Computed values

Calculations on TaZrTiSe₆ (P3m1) with rev-vdW-DF2 yield a computed electronic band gap of 0.00 eV. With MACE-MPA-0+D3(BJ) (machine-learned potential), we obtain for C₄Cl₄S₃ (P1̄) (-0.75% biaxial strain in the (001) plane) (remark: doubtful: it relaxed to a cell whose proportions differ from the given one's by over 8%) a mean atomic volume of 22.2 Å3/atom. In the lab, unstrained C4Cl4S3 (P-1) shows a volume of 21.18 Å³/atom (180 K, diffraction).